{"formula": "strontium calcium sulfide Sr4CaS5", "sg": "I4/mmm", "xc": "LDA", "volume per atom [Å3/atom]": 24.9}
{"formula": "TaLaSrBaO6", "sg": "Cm", "xc": "GGA-PBEsol", "volume per atom [Å3/atom]": 15.4}
{"formula": "MgPbSn2Te4", "sg": "Imma", "case": "Imma order with 62% unlike pairs", "xc": "PET-OMAD-S (machine-learned potential)", "volume per atom [Å3/atom]": 30.5}
{"formula": "thallium niobium fluoride TlNbF8", "sg": "Amm2", "xc": "WC", "volume per atom [Å3/atom]": 14.0}
{"formula": "Zn4Sn4Te3Se5", "sg": "Cmm2", "xc": "r2SCAN+rVV10", "volume per atom [Å3/atom]": 28.3}
{"formula": "Co2PtNi intermetallic", "sg": "Pmma", "xc": "GGA-PBEsol", "volume per atom [Å3/atom]": 11.7}
{"formula": "Zn3Hg2Se4Te", "sg": "R3m", "xc": "GGA-PBEsol", "volume per atom [Å3/atom]": 26.1}
{"formula": "PtSeS", "sg": "Pm", "case": "Pm order with 50% unlike pairs", "xc": "r2SCAN+D3(BJ)", "volume per atom [Å3/atom]": 20.4}
{"formula": "tungsten molybdenum nitride WMo5N3", "sg": "P3m1", "xc": "PET-MAD-S 1.6 (machine-learned potential)", "volume per atom [Å3/atom]": 11.9}
{"formula": "C7H6FN3O4S2", "sg": "P1", "case": "+1.2% biaxial strain in the (001) plane", "xc": "PET-OMAD-S+D3(BJ) (machine-learned potential)", "volume per atom [Å3/atom]": 11.1}
{"formula": "AlIn6N5Sb2", "sg": "R3m", "xc": "r²SCAN", "volume per atom [Å3/atom]": 19.5}
{"formula": "indium gallium antimonide In5GaSb6", "sg": "C222", "case": "(010) plane strained biaxially by +3%", "xc": "r²SCAN", "volume per atom [Å3/atom]": 35.1}
{"formula": "cubic NbKO3", "case": "P = 8 GPa", "xc": "GGA-PBEsol", "volume per atom [Å3/atom]": 12.2, "expt.": "NbKO3 (P4mm) at ambient pressure: volume = 12.98 Å³/atom (diffraction)"}
{"formula": "Cd3ZnSe3Te", "sg": "Pmm2", "xc": "GGA-PBEsol", "volume per atom [Å3/atom]": 28.1}
{"formula": "yttrium scandium indium nitride YSc3InN5", "sg": "Imm2", "xc": "BEEF-vdW", "volume per atom [Å3/atom]": 12.6}
{"formula": "Ti2Mn2Ir2GaSi", "sg": "C222", "case": "spins up-up-down", "xc": "GGA-PBEsol", "volume per atom [Å3/atom]": 12.9}
{"formula": "Ga2PdCo2IrMn2", "sg": "Fmm2", "xc": "GGA-PBEsol", "volume per atom [Å3/atom]": 12.7}
{"formula": "Y2SiCrO8", "sg": "I-4", "xc": "r²SCAN", "volume per atom [Å3/atom]": 11.4}
{"formula": "hafnium zirconium selenide HfZrSe6", "sg": "Pm", "xc": "rev-vdW-DF2", "volume per atom [Å3/atom]": 23.6}
{"formula": "Ir4NiCu intermetallic", "sg": "P3m1", "xc": "r²SCAN", "volume per atom [Å3/atom]": 13.4}
{"formula": "PdSn4", "sg": "Ccce", "case": "+3% uniaxial strain along [100]", "xc": "vdW-DF-C09", "volume per atom [Å3/atom]": 24.6, "expt.": "unstrained PdSn4 (Ccce): volume = 23.55 Å³/atom (diffraction)"}
{"formula": "Hf3PtS2Se6", "sg": "P2/m", "case": "-1% uniaxial strain along [010]", "xc": "rev-vdW-DF2", "volume per atom [Å3/atom]": 23.3}
{"formula": "Lu8AsP3Sb4", "sg": "I4/mmm", "xc": "PBEsol+SOC", "volume per atom [Å3/atom]": 23.8}
{"formula": "NbZnLaBaO6", "sg": "P1", "case": "under uniaxial strain of -2% in the [001] direction", "xc": "MACE-MPA-0 (machine-learned potential)", "volume per atom [Å3/atom]": 13.8}